Simulation summary

Within DFT (r2SCAN), Ga<sub>P</sub><sup>×</sup> (site 6 of 6) in triclinic Ga<sub>2</sub>Al<sub>2</sub>P<sub>3</sub>As [P1, no. 1] (32-atom cell) is found to have a mean outward shift of the defect site's first shell of neighbours of 0.105 Å and a largest shift of a host atom of 0.142 Å.

Within DFT (LDA), Br<sub>Se</sub> (site 2 of 3) in a sheet of Hf<sub>2</sub>PtSe<sub>3</sub>Te<sub>3</sub> (1 in 9) (remark: doubtful) is found to have a work function of 5.39 eV.

As<sub>O</sub> (site 2 of 2) in monoclinic Ag<sub>3</sub>Cd<sub>2</sub>BiO<sub>6</sub> [C2/m, no. 12] (1 in 18) was studied in hybrid DFT (HSE06) (remark: doubtful: the average over energy may be far from the value at the Fermi level itself, and can even change the other way), where its density of states within about 0.4 eV of the Fermi level equals 0.110 states/eV per atom.

Within revPBE0, N substituting for S (site 4 of 6) in ZrSn4S6Se4 [P3m1] (1 in 18) is found to have a theoretical widest gap near the Fermi level of 1.947 eV, a theoretical gap between filled and empty levels of 1.947 eV, a net spin moment of the cell of 1 μB and a largest spin moment on one atom of 0.802 μB.

Within DFT (LDA), a neutral Cs vacancy in Cs2NaYCl6 [Fm-3m] (30-atom cell) (remark: doubtful) is found to have a net spin moment of the cell of 0.000 μB and a largest spin moment on one atom of 0.000 μB.

tetragonal Hf<sub>2</sub>TiGa<sub>2</sub> [P4/mbm, no. 127] was studied in r²SCAN+D3(BJ)-ATM, where its magnetic moment equals 0.42 μB/atom.

V<sub>Zn</sub><sup>×</sup> in trigonal MgZn<sub>2</sub>O<sub>3</sub> [P-3m1, no. 164] (24-atom cell) was studied in DFT (r2SCAN), where its theoretical widest gap near the Fermi level equals 2.785 eV and its theoretical gap between filled and empty levels equals 0.000 eV. In experiments on MgZn2O3 (alloy, P63mc), the band gap is 3.99 eV (film, optical transmission).

trigonal ZnCo<sub>5</sub>Al<sub>3</sub>Si<sub>6</sub> [P31m, no. 157] (far pair) was studied in DFT (r2SCAN), where its lattice constant a equals 6.895 Å, its lattice constant c equals 9.154 Å and its shortest distance between the two Zn atoms equals 4.577 Å.

Within DFT-PBEsol, the (0 0 1) surface of monoclinic BaAgI<sub>3</sub> [C2/m, no. 12] (10.2 Å film) is found to have an electron affinity of 2.66 eV.

Within r²SCAN+SOC, V<sub>Ru</sub><sup>×</sup> in trigonal LiSr<sub>3</sub>Ru<sub>2</sub>O<sub>9</sub> [P-3, no. 147] (45-atom cell, from the pure elements) (remark: doubtful: it includes the strain energy of another functional's geometry) is found to have a formation energy of 8.26 eV.

Within r²SCAN+rVV10, Ga<sub>Al</sub> in orthorhombic YPd<sub>5</sub>Al<sub>2</sub> [Fmmm, no. 69] (1 in 8) (remark: doubtful) is found to have a density of states within about 0.4 eV of the Fermi level of 0.249 states/eV per atom.

Within DFT (r2SCAN), tetragonal HfTa<sub>2</sub>Mn<sub>3</sub> [P4/mmm, no. 123] is found to have a magnetic moment of 0.07 μB/atom.

V<sub>I</sub><sup>×</sup> (next to 3 In, 1 Rb and 2 Tl) in monoclinic RbTlIn<sub>2</sub>I<sub>4</sub> [P2/m, no. 10] (32-atom cell) was studied in hybrid DFT (HSE06), where its mean outward shift of the defect site's first shell of neighbours equals -0.234 Å and its largest shift of a host atom equals 0.715 Å.

Within HISS, the (11-20) surface of rhombohedral Ti<sub>2</sub>PdN [R-3m, no. 166] (5.9 Å film) is found to have a density of states within about 0.2 eV of the Fermi level of 0.499 states/eV per atom.

Within r²SCAN+SOC, the (10-10) surface of hexagonal LaRhGa [P-62m, no. 189] (18.4 Å film) (remark: doubtful: it includes the strain energy of another functional's geometry) is found to have a surface energy of 1.12 J/m2.

The (10-10) surface of trigonal Ti<sub>3</sub>TaNb<sub>2</sub>Ru<sub>6</sub> [P-3m1, no. 164] (11.4 Å film) was studied in r²SCAN+SOC (remark: doubtful: it includes the strain energy of another functional's geometry), where its surface energy equals 2.50 J/m2.